Computed values

MgCdHgS₃ in Cm, No. 8 by DFT-r2SCAN -> lattice constant a 21.38 Å, lattice constant b 4.131 Å, lattice constant c 6.707 Å
Mg2B in C2/m, S substituting for B, 1 in 18 by DFT (LDA) -> density of states within about 0.4 eV of the Fermi level 0.301 states/eV per atom
ordered Sn₀.₅Si₂.₅Ge₂C in P1, No. 1, neutral Si vacancy (V(Si)) (site 3 of 5), 24-atom cell, μ_i = μ_i(pure element) by DFT-HSE06 (remark: doubtful: it includes the strain energy of another functional's geometry) -> defect formation energy 1.84 eV
CuIn4 in P4/nbm, (001) surface, 11.5 Å film by DFT-HSE06 -> density of states within about 0.2 eV of the Fermi level 0.421 states/eV per atom
Mn₂FeCo₅B₄ in Cm, No. 8 by DFT-HSE06 -> density of states within about 0.4 eV of the Fermi level 0.211 states/eV per atom, spin polarisation near the Fermi level -18.09 %, largest spin moment on one atom 3.178 μB
CaPd₂Sn, (100)-oriented film, ≈8-Å-thick layer, indices in the ordered crystal's lattice basis by DFT-PBEsol -> work function 3.39 eV
Y₃CuAl₃Ge₂ in P31m, No. 157, neutral Al antisite on the Ge site (Al(Ge)), cell size N_atoms = 27 by DFT-PBEsol -> density of states within about 0.4 eV of the Fermi level 0.429 states/eV per atom
Nb₄Ru in C2/m, No. 12 by DFT-HSE06 -> calculated band gap 0.00 eV
InCrO₃ in R3̄, No. 148, neutral In antisite on the Cr site (In(Cr)), cell size N_atoms = 40 by DFT-r2SCAN -> mean outward shift of the defect site's first shell of neighbours 0.120 Å, largest shift of a host atom 0.152 Å
Y3PdZn2 in P4/mmm, (110) surface, 9.9 Å film by DFT-r2SCAN -> mean distance to the nearest neighbour 2.933 Å, distance between the film's outermost nuclei 7.562 Å, shortest distance between two atoms 2.832 Å
Zr2PtSi2 in P4/mbm, Ir substituting for Pt, 1 in 6 by DFT-r2SCAN -> density of states within about 0.4 eV of the Fermi level 0.405 states/eV per atom
WCrCo₂ in P4/mmm, No. 123, Hf on the W site (Hf(W)), sublattice concentration 1/8 by r2SCAN-L -> density of states within about 0.4 eV of the Fermi level 0.964 states/eV per atom
Tl₂Cu₂ZrS₄ in P1̄, No. 2, Sb on the S site (Sb(S)) (3-fold site), sublattice concentration 1/12 by MACE-MPA-0 (machine-learned potential) -> substitution energy 1.94 eV
CaScTiPt2 in I-4m2, Ta substituting for Sc, 1 in 5 by DFT-r2SCAN -> lattice constant a 4.427 Å, lattice constant c 10.77 Å, mean distance from the doped site to its 4 nearest neighbours 2.529 Å, change in volume per atom -0.440 %
ZrTi2Te6 in P-31m by DFT-HSE06 -> density of states within about 0.2 eV of the Fermi level 0.241 states/eV per atom
HgZn5Se6 in P1, Al substituting for Zn (site 1 of 5), 1 in 20 by PET-MAD-S 1.6 (machine-learned potential) -> substitution energy -0.26 eV
ordered Hf₀.₅Ti₀.₅SSe, free-standing 2D crystal by GAM -> calculated widest gap near the Fermi level 0.248 eV, calculated gap between filled and empty levels 0.248 eV
La₈Bi₃Te₄Se in R3̄m, No. 166, neutral La vacancy (V(La)) (next to 3 Bi and 3 Te), 32-atom cell, μ_i = μ_i(pure element) by PET-MAD-S 1.6 (machine-learned potential) -> defect formation energy 2.25 eV
Ba₄AgAuO₆ in Cmcm, No. 63, P on the O site (P(O)) (site 3 of 3), sublattice concentration 1/12 by DFT-r2SCAN -> substitution energy 4.40 eV
Pt4Ni3Sn in I4/mmm, (100) surface, 9.7 Å film by DFT-PBEsol -> mean distance to the nearest neighbour 2.582 Å, distance between the film's outermost nuclei 8.258 Å, shortest distance between two atoms 2.528 Å
NaVF₄ in P2₁/c, No. 14, O on the F site (O(F)) (site 3 of 4), sublattice concentration 1/32 by B3LYP -> calculated gap between filled and empty levels 2.424 eV, net spin moment of the cell 15 μB, largest spin moment on one atom 1.618 μB
Zr4CoPt in P4/mcc by DFT-r2SCAN -> density of states within about 0.4 eV of the Fermi level 1.092 states/eV per atom
PdAu₄Al in Amm2, No. 38 by DFT-r2SCAN (remark: doubtful: it includes the strain energy of another functional's geometry) -> energy of formation -0.25 eV per atom
NbRhSi in Pnma, No. 62 by DFT-r2SCAN -> lattice constant a 6.412 Å, lattice constant b 3.747 Å, lattice constant c 7.308 Å [expt.: a = 6.376, b = 3.743, c = 7.283 Å (diffraction, on the paper's own axes)]